First-principles data

Compound; Symmetry; Case; observed; Functional; Remark; Theoretical band gap [eV]
ordered In0.5Al0.5N; Pmn21; -; In0.5Al0.5N (alloy, wurtzite, P63mc): optical gap = 2.56 eV (film, sputtered on sapphire, degenerate n-type 10^20-10^21 cm-3, Burstein-Moss shifted); HSE03; -; 1.99
BiSb3Se2Te4; Cm; sheet, 2 layers; -; HSE06 hybrid DFT; -; 0.66
ordered Zr0.5Ti0.5N(11-20); P-6m2; 6.1 Å thick film; -; GGA-PBEsol; -; 0.00
NNbO; I41md; -; NNbO (P21/c): band gap = 2.1 eV (film); HSE06@PBE; -; 2.42
ordered Hf0.25Ti0.75O2; P3m1; -; -; GGA-PBE; -; 3.48
ordered GaP0.5As0.5(1 0 0); C2/m; 13.1 Å thick film; bulk GaP0.5As0.5 (alloy, F-43m): band gap = 2.0 eV (300 K); PBE+D3; doubtful: the gap is so narrow that the bands may be crossed or inverted; 0.06
BaNaP(10-10); P-62m; 13.6 Å thick film; -; r2SCAN meta-GGA; -; 0.88
tantalum monoboride; Fm-3m; -; TaB (Cmcm): band gap = 0 eV (a metal, no gap); GGA-PBE; -; 0.00
AlAs3BIn(1 0 0); Imm2; 9.6 Å thick film; -; GGA-PBEsol; -; 0.00
Be3MgO4(0 1 0); Cm; 4.3 Å thick film; -; PBEsol+D3(BJ); -; 3.79
PtS4Sn; C2/m; -; -; PBE+D3(BJ); -; 0.75
ordered In0.5Al0.5P(11-20); R3m; 6.0 Å thick film; In0.5Al0.5P (alloy, F-43m): smallest direct gap = 2.61 eV (film, 6e+17 carriers per cm³, p-type cladding layer in laser structure, photoreflectance); r2SCAN+rVV10; -; 0.93
ordered W0.5Mo0.5S2; Pmmn; -; W0.5Mo0.5S2 (alloy, P63/mmc): band gap = 1.4 eV (photoluminescence at ambient conditions); GGA-PBE; -; 0.80
Ge3PbSi2Sn6; C2; -; -; r2SCAN meta-GGA; -; 0.00
WTe2; Pmn21; sheet, 2 layers; WTe2 (Pmn21): band gap = 0.07 eV (nanostructure, 1 layer, micro-focus laser ARPES at 30-40 K); GGA-PBEsol; -; 0.00
L12 TiZn3; -; -; -; GGA-PBE; -; 0.00
PbFCl-type BaClF(1 0 0); -; 11.1 Å thick film; -; HSE06@PBE; -; 6.15
VTiO4; Cmmm; -; -; BLYP; -; 0.00
AlCuH4(1 0 0); Cmmm; 11.8 Å thick film; -; WC; -; 0.00
rock-salt RbH; Fm-3m; (110) surface, 4.2 Å film; bulk RbH (Fm-3m): optical gap = 4.91 eV (at an unstated temperature, by optical transmission); HSE06@PBE; -; 3.20
AlAs3Ga2InSb; Pmm2; -; -; GGA-PBEsol; -; 0.00
ordered Sn0.5Si0.5; F-43m; -; -; GGA-PBE; -; 0.38
BaCClNS(0 1 0); P21/m; 9.1 Å thick film; -; GGA-PBEsol; -; 3.95
SSeW; P-6m2; -; SSeW (P3m1): optical gap = 1.89 eV (film, 1 layer, 4 K, reflectance contrast and photoluminescence); HSE06 hybrid DFT; -; 1.11